Formula & Symmetry & Case & experiment & Method & Remark & Result \\
\hline
2H-TaS2 & P63/mmc & sheet, 4 layers & TaS2 (P63/mmc): work function = 5.6 eV & DFT (r2SCAN) & - & E$_{vac}$ − E$_{F}$ 6.08 eV \\
Sn$_{6}$Co$_{6}$Ti & No. 191 & (10-11) face, 12.0 Å film & - & DFT (r2SCAN) & doubtful & surface formation energy 0.98 J/m2 \\
Au$_{5}$Hf & No. 65 & (010) face, 12.0 Å film & - & TASK & - & density of states N(E) averaged over approximately E$_{F}$ ± 0.2 eV 0.413 states/eV per atom \\
Sn2TaHfS8 & C2/m & point defect Bi_{Sn}, substitution level 1/4 & - & rVV10 & - & substitution energy 1.18 eV \\
VWPd4 & P4/mmm & - & - & r2SCAN+SOC & - & density of states N(E) averaged over approximately E$_{F}$ ± 0.2 eV 0.836 states/eV per atom \\
AgNiLaSi$_{2}$ & No. 129 & - & - & HISS & - & calculated E$_{g}$ 0.00 eV \\
Al$_{4}$Ag$_{3}$CuCo$_{2}$ & No. 38 & - & - & EAM (force field) & - & bulk modulus B 119 GPa \\
ScRhCoSi2 & I-4m2 & - & - & PET-OMat-S (machine-learned potential) & - & single-crystal elastic constant C44 71.51 GPa; Poisson's ratio ν$_{H}$ in the Hill approximation 0.291; speed of sound (longitudinal, polycrystalline) 6.583 km/s; isotropic aggregate V$_{S}$ 3.572 km/s; Debye characteristic temperature from elastic data 484.0 K \\
ZnMg$_{2}$Ba$_{3}$ & No. 123 & - & - & hybrid DFT (HSE06) & doubtful: it includes the strain energy of another functional's geometry & formation energy from the elements -0.09 eV per atom \\
CuRh$_{3}$ & No. 139 & (100) face, 3.7 Å film & - & HSE03 & doubtful: it includes the strain energy of another functional's geometry & surface formation energy 2.18 J/m2 \\
Li$_{2}$RbSbSe$_{4}$ & No. 121 & neutral Kr at an interstitial site, 64-atom cell, from the pure elements & - & DFT (PBEsol) & - & E$_{form}$ 1.30 eV \\
SnGe$_{2}$Si$_{13}$ & No. 8 & neutral missing Si atom (site 3 of 9), 32-atom cell & - & hybrid DFT (HSE06) & - & calculated energy gap between occupied and unoccupied states 0.000 eV \\
NaLaTiO4 & P4/nmm & (100) surface, 3.7 Å film & - & AM05 & - & ionization potential (IP) 5.53 eV \\
Sn$_{5}$Cd$_{4}$GeO$_{16}$ & No. 2 & neutral Sn self-interstitial, 26-atom cell & - & hybrid DFT (HSE06) & - & calculated widest band gap in the vicinity of the Fermi level 1.451 eV; calculated energy gap between occupied and unoccupied states 1.451 eV \\
Sr$_{3}$SeTe$_{2}$ & No. 164 & - & - & hybrid DFT (HSE06) & doubtful & electron band mass 0.36 m_e \\
Al$_{5}$InAs$_{6}$ & No. 6 & - & - & DFT (r2SCAN) & - & average nearest-neighbor distance around As (CN = 4) 2.489 Å \\
Ta5Mo3 & C2/m & Zr substituting for Ta (site 3 of 3), 1 in 15 & - & r2SCAN+SOC & - & density of states N(E) averaged over approximately E$_{F}$ ± 0.4 eV 0.819 states/eV per atom \\
PtSn$_{3}$S$_{8}$ & No. 164 & - & - & PET-MAD-S 1.6+D3(BJ) (machine-learned potential) & - & cell volume per atom 21.7 Å³ per atom \\
InLuI$_{6}$ & No. 5 & 2D sheet, 1 layer & - & PBEsol+D3 & - & formation energy from the elements -1.27 eV per atom \\
monoclinic As$_{2}$Se$_{3}$ & - & Cl-on-Se substitution (site 1 of 3), 1 in 24 & - & PET-OMat-S+D3(BJ) (machine-learned potential) & - & substitution energy -0.45 eV \\
La$_{2}$O & No. 123 & - & - & DFT (LDA) & - & density of states N(E) averaged over approximately E$_{F}$ ± 0.4 eV 0.847 states/eV per atom \\
Nb$_{2}$Zr$_{3}$N$_{5}$ & No. 12 & - & - & DFT (PBEsol) & - & cell volume per atom 11.3 Å³ per atom \\
Co$_{7}$RuSi$_{8}$ & No. 146 & neutral missing Co atom (site 2 of 3), 32-atom cell & - & vdW-DF2 & - & density of states N(E) averaged over approximately E$_{F}$ ± 0.4 eV 0.471 states/eV per atom \\
Heusler AlRu$_{2}$Nb & - & Mg-on-Al substitution, 1 in 8 & - & MACE-MPA-0 (machine-learned potential) & - & substitution energy 1.24 eV \\
Bi$_{2}$Sb$_{2}$Se$_{3}$Te$_{3}$ & - & As-on-Se substitution (3-fold site) in a sheet, 1 in 6 & - & DFT (r2SCAN) & - & calculated widest band gap in the vicinity of the Fermi level 0.619 eV; calculated energy gap between occupied and unoccupied states 0.000 eV \\
Ba3Sc4O9 & R-3m & Rb substituting for Ba (9-fold site), 16.7% Rb & - & DFT (r2SCAN) & - & lattice parameter along the a axis 5.794 Å; lattice parameter c 23.80 Å; mean dopant–neighbour distance over the 9 closest atoms 2.897 Å; ΔV$_{atom}$/V$_{atom}$ 0.118 % \\
NbRuO$_{4}$ & No. 109 & - & - & DFT (r2SCAN) & - & cell volume per atom 11.2 Å³ per atom \\
BiAs$_{3}$Se$_{6}$ & No. 11 & (010) face, 7.7 Å film & - & TASK & - & electron affinity 4.27 eV \\
sillimanite (Al$_{2}$SiO$_{5}$) & - & Cu-on-Al substitution (6-fold site), 1 in 8 & - & WC & - & net magnetic moment of the simulation cell (spin only) 2 μB; highest spin magnetic moment among all atomic sites 0.934 μB \\
Ti$_{3}$S$_{2}$SeTe$_{3}$ & No. 146 & - & - & SCAN & - & density of states N(E) averaged over approximately E$_{F}$ ± 0.4 eV 0.467 states/eV per atom \\
Sn$_{2}$AuPd$_{8}$ & No. 71 & (001) face, 12.0 Å film & - & DFT (PBEsol) & - & calculated E$_{g}$ 0.00 eV \\
Al$_{5}$RhW$_{2}$ & No. 123 & neutral Al on the Rh site, 32-atom cell & - & DFT (PBEsol) & - & density of states N(E) averaged over approximately E$_{F}$ ± 0.4 eV 0.521 states/eV per atom \\